Calculated properties

crystal	space group	case	theory	result	expt.
hexagonal LuPt2In	P63/mmc	compare: mixture	RPBE	volume in RPBE 20.59 Å³ per atom; formation energy in RPBE -0.920 eV per atom	-
monoclinic NiP2	C2/c	compare: structure	RPBE	volume in RPBE 15.31 Å³ per atom; formation energy in RPBE -0.339 eV per atom	volume 14.50 Å³/atom (diffraction), formation enthalpy -129 kJ/mol (powder, thermochemical tables)
Li9Co8Al19	P-31m	compare: mixture	RPBE	volume in RPBE 13.23 Å³ per atom; formation energy in RPBE -0.327 eV per atom	-
Ba9Ge3N10	P63/m	compare: mixture	RPBE	volume in RPBE 23.47 Å³ per atom; formation energy in RPBE -0.342 eV per atom	-
W4Mo4Re3Si22	C2/m	compare: mixture	RPBE	volume in RPBE 13.69 Å³ per atom; formation energy in RPBE -0.345 eV per atom	-
hexagonal Sr5PtBi3	P63/mcm	compare: mixture	RPBE	volume in RPBE 37.30 Å³ per atom; formation energy in RPBE -0.852 eV per atom; largest moment on an atom in RPBE 0.00 μB	-
V4C3S2	P-3m1	compare: mixture	RPBE	volume in RPBE 13.50 Å³ per atom; formation energy in RPBE -0.540 eV per atom	-